Computed values

r2SCAN predicts that Sc2NbMoC3H (space group R3m) has an atomic volume of 11 Å³/atom.

r2SCAN predicts that ZrTaSi (space group Fmmm, #69) has an atomic volume of 17 Å³/atom.

r2SCAN predicts that Na2AlSi3ON5 (space group P31, #144) has an atomic volume of 11 Å³/atom.

r2SCAN gives NaCuTa2O6 (space group P42/nmc) an atomic volume of 11 Å³/atom.

Experimentally, HfN (Fm-3m) has a volume of 11.53 Å³/atom (diffraction). r2SCAN predicts that HfN (space group P-6m2) has an atomic volume of 12 Å³/atom.

r2SCAN gives TiIr5Si (space group P4/mmm, #123) an atomic volume of 15 Å³/atom.

r2SCAN predicts that ZrCo2Si2 (space group I4/mmm, #139) has an atomic volume of 13 Å³/atom.

r2SCAN predicts that Zr3P (space group Pnma, #62) has an atomic volume of 20 Å³/atom.

r2SCAN gives TaW3 (space group Immm) an atomic volume of 16 Å³/atom.

In the lab, NbN (Fm-3m) shows a volume of 10.52 Å³/atom (diffraction). r2SCAN predicts that NbN (space group I41md) has an atomic volume of 11 Å³/atom.

r2SCAN+rVV10 gives Sb4As3 (space group R-3m) an atomic volume of 27 Å³/atom.

r2SCAN predicts that Mg2Ir2B (space group Immm, #71) has an atomic volume of 14 Å³/atom.

r2SCAN gives PaN (space group Fm-3m) an atomic volume of 15 Å³/atom.

r2SCAN predicts that HfTa2 (space group I4/mmm, #139) has an atomic volume of 19 Å³/atom.

r2SCAN gives MnFe3Co2Rh2 (space group Pn-3m) an atomic volume of 13 Å³/atom.

r2SCAN predicts that ScZrTiOs2Ir (space group P4mm, #99) has an atomic volume of 16 Å³/atom.

r2SCAN gives Hf2AlN MAX phase (space group P63/mmc, #194) an atomic volume of 16 Å³/atom.

r2SCAN+rVV10 gives Hf6CuSn2 (space group P-62m) an atomic volume of 21 Å³/atom.

r2SCAN+rVV10 gives Mg4HgAl2Te4Se4 (space group I-4m2) an atomic volume of 30 Å³/atom.

r2SCAN gives V5Ni4P4 (space group I4/m) an atomic volume of 12 Å³/atom.

PBEsol predicts that Nb2IrB2 (space group Cmmm, #65) has an atomic volume of 12 Å³/atom.

r2SCAN predicts that ordered NaMg0.75Cd0.25ZnAlS4 (space group I-4, #82) has an atomic volume of 22 Å³/atom.

r2SCAN gives CoNi3Si8 (space group Pm-3m, #221) an atomic volume of 13 Å³/atom.

r2SCAN+rVV10 predicts that Ba3LaN2Br (space group R3m, #160) has an atomic volume of 29 Å³/atom.